1. GaB7N8 in Imm2: r2SCAN+D3(BJ) mean atomic volume 9.7 A^3/atom
2. SnLa<sub>2</sub>Br<sub>2</sub> in P-3m1: HSE06+D3(BJ) m<sub>e</sub>* 0.26 m_e
3. Cd<sub>2</sub>AgCu<sub>3</sub>Si<sub>2</sub>Se<sub>4</sub>Te<sub>4</sub> in C2, using the Cu<sub>3</sub>AgCd<sub>2</sub>Si<sub>2</sub>S<sub>4</sub>Te<sub>4</sub> cell parameters: HSE12s calculated bandgap 1.30 eV
4. Y3Co7Pt2 in R-3m: GGA-PBEsol bulk modulus B 156 GPa
5. YLuSc2O6 in P-3m1: GGA-PBEsol (remark: doubtful) harmonic average of the effective mass of holes over crystal directions 0.933 m_e
6. C<sub>23</sub>H<sub>11</sub>F<sub>5</sub>O<sub>2</sub>S<sub>2</sub> in P-1: rVV10 lattice parameter a 8.144 Å, cell parameter along the b axis 9.820 Å, c lattice constant 12.36 Å, ρ 1.759 g/cc, average nearest-neighbor distance ⟨d<sub>NN</sub>⟩ 1.263 Å, minimum first-shell coordination distance d<sub>min</sub> of C 1.083 Å [measured: a = 8.326, b = 9.951, c = 12.787 Å (293 K, X-ray diffraction, on the paper's own axes)]
7. Cd3HgSeS3 in P1: MACE-MPA-0 (machine-learned potential) polycrystalline shear modulus in the Voigt-Reuss-Hill approximation 13.66 GPa, Young's modulus E in the Hill approximation 37.36 GPa, largest normal-mode wavenumber at the simulation cell's Brillouin-zone center 263.1 1/cm, ΔE relative to the Amm2 configuration 1.521 meV per atom, Poisson's ratio (Voigt–Reuss–Hill average) 0.368, longitudinal sound velocity v<sub>l</sub> (polycrystalline) 3.480 km s⁻¹
8. Ge2SnC2 in Ima2: PET-MAD-S 1.6 (machine-learned potential) frequency of the lowest Γ-point optical mode (negative values denote imaginary frequencies) -26.52 1/cm